When a (010)-oriented Nb2AsP surface (Imm2) (slab thickness = 8.5 Å) is calculated with SCAN, the theoretical energy band gap is 0.00 eV.
Measurements on bulk CdCl2 (R-3m) find a band gap of 6.4 eV (single crystal, near-normal-incidence reflectance). We ran PBE+D3 on an atomically thin sheet of CdCl2 (R-3m) (2-layer-thick film) and found that its theoretical energy band gap is 3.81 eV.
When a (010)-oriented Te2GeO6 surface (P2_1/c) (slab thickness = 13.8 Å) is calculated with HSE06, the theoretical energy band gap is 3.88 eV.
When the (110) surface of LiPd2Cu (Fm-3m) (10.6 Å film) is calculated with PBEsol, the theoretical energy band gap is 0.00 eV.
When La2AsN (P4/mmm) is calculated with r2SCAN (remark: doubtful: so small a gap may close between the k-points), the theoretical energy band gap is 0.02 eV.
When AlNaSi2O6 jadeite is calculated with PBE0, the theoretical energy band gap is 7.85 eV.
When the (11-20) surface of NbMoN2 (P-6m2) (4.3 Å film) is calculated with PBEsol, the theoretical energy band gap is 0.00 eV.
Measurements on MoTe2 (1H hexagonal monolayer, P63/mmc) find a band gap of 1.9 eV (monolayer, film, 9 K, scanning tunneling spectroscopy). When an atomically thin sheet of hexagonal MoTe2 (3-layer-thick film) is calculated with LDA, the theoretical energy band gap is 0.82 eV.
When SnInSr (P6_3/mmc) is calculated with HSE06, the theoretical energy band gap is 0.00 eV.
Experimentally, bulk Sb (amorphous) has a band gap of 0.1 eV. When the (10-11) surface of rhombohedral Sb (R-3m) (3.6 Å film) is calculated with PBE, the theoretical energy band gap is 0.25 eV.
We ran PBE on a (110)-oriented half-Heusler BiPtLu surface (slab thickness = 7.1 Å) and found that its theoretical energy band gap is 0.00 eV.
When GaTlTe2 (I4/mcm) is measured, the band gap is 1.2 eV (indirect). When GaTlTe2 (I4/mcm) is calculated with HSE06@PBE, the theoretical energy band gap is 0.92 eV.